Ba<sub>4</sub>SbI<sub>5</sub> (C2/m) was studied in DFT-r2SCAN, where its volume equals 51.8 Å³ per atom.
Within DFT (LDA), AgCdSn (I4mm) is found to have a volume of 20.4 Å³ per atom.
Within PET-OMAD-S (machine-learned potential), Zn<sub>2</sub>GeSiSb<sub>3</sub>As (P1) is found to have a volume of 26.1 Å³ per atom.
SrY2Se4 (Fd-3m) was studied in DFT-r2SCAN, where its volume equals 32.3 Å³ per atom.
Cu<sub>2</sub>HfP<sub>2</sub> (P-3m1) was studied in LAK, where its volume equals 15.7 Å³ per atom.
Within PET-MAD-S 1.6 (machine-learned potential), PtZn<sub>2</sub> (I4/mmm) is found to have a volume of 14.5 Å³ per atom.
Within DFT-HSE06, TiIrBi (F-43m) (at 2 GPa) is found to have a volume of 19.9 Å³ per atom.
Within Tersoff (force field), ZB gallium monoarsenide (-1% biaxial strain in the (110) plane) is found to have a volume of 22.3 Å³ per atom. Experimentally, unstrained GaAs (F-43m) has a volume of 22.59 Å³/atom (diffraction).
V<sub>3</sub>Rh<sub>2</sub>Pt (P4/mmm) was studied in r2SCAN+SOC, where its volume equals 13.6 Å³ per atom.
FeRh2In (R-3m) was studied in SevenNet-0 (machine-learned potential) (remark: not the ground state), where its volume equals 15.3 Å³ per atom.
Sr<sub>2</sub>CaInN<sub>3</sub> (P4/mmm) was studied in DFT-r2SCAN, where its volume equals 19.2 Å³ per atom.
InAlSb<sub>2</sub> (R3m) (+0.75% biaxial strain in the (0001) plane) was studied in DFT (LDA), where its volume equals 31.6 Å³ per atom.
PtAg (P-3m1) was studied in PET-OMat-S (machine-learned potential), where its volume equals 16.4 Å³ per atom.
ScZrRuCu (P4mm) was studied in vdW-DF3-opt2, where its volume equals 16.8 Å³ per atom.
Within DFT-HSE06, HfZrPd4 (Cmmm) is found to have a volume of 17.0 Å³ per atom.
Within optB88-vdW, HfPtSSe3 (P3m1) is found to have a volume of 23.3 Å³ per atom.
Within DFT-PBEsol, Ga2Sb (P63/mmc) is found to have a volume of 21.3 Å³ per atom.
copper monoxide (P3m1) was studied in DFT-PBEsol, where its volume equals 11.0 Å³ per atom. In the lab, CuO (C2/c) shows a volume of 10.13 Å³/atom (diffraction).
Ga<sub>7</sub>P<sub>3</sub>As<sub>3</sub>Sb (R3m) was studied in DFT-r2SCAN, where its volume equals 22.5 Å³ per atom.
TiNbCN (P21/m) was studied in HISS, where its volume equals 10.1 Å³ per atom.
Within mBEEF, HfCrAg (P4/nmm) is found to have a volume of 16.2 Å³ per atom.
HfGa<sub>2</sub> (P6/mmm) was studied in HISS, where its volume equals 17.2 Å³ per atom. Measurements on HfGa2 (I41/amd) find a volume of 17.36 Å³/atom (diffraction).
Within DFT-r2SCAN, ZnCd3S2Te2 (Cm) is found to have a volume of 28.2 Å³ per atom.
Within DFT-r2SCAN, Cs2MgI3Cl (Immm) is found to have a volume of 41.9 Å³ per atom.
GaAl<sub>2</sub>P<sub>3</sub> (Imm2) (-1% uniaxial strain along [100]) was studied in DFT-PBEsol, where its volume equals 20.2 Å³ per atom.
Within DFT-r2SCAN, LaCo (Cmcm) is found to have a volume of 23.3 Å³ per atom.
MgCdSn2P4 (I-4) was studied in r2SCAN+D3(BJ)-ATM, where its volume equals 25.0 Å³ per atom.
SrZn<sub>2</sub>GaSi (I4mm) was studied in HSE12s, where its volume equals 20.0 Å³ per atom.
Within PET-OMAD-S+D3(BJ) (machine-learned potential), Li<sub>2</sub>HfI<sub>6</sub> (R-3) is found to have a volume of 29.8 Å³ per atom.
Within DFT-HSE06, calcium titanium trioxide (R-3) is found to have a volume of 12.1 Å³ per atom. In the lab, CaTiO3 (Pnma) shows a volume of 11.17 Å³/atom (diffraction).
Mo<sub>5</sub>W (P4/mmm) was studied in DFT (LDA), where its volume equals 15.2 Å³ per atom.
Within DFT-r2SCAN, Ru<sub>3</sub>InSi<sub>2</sub> (P4/mmm) is found to have a volume of 13.7 Å³ per atom.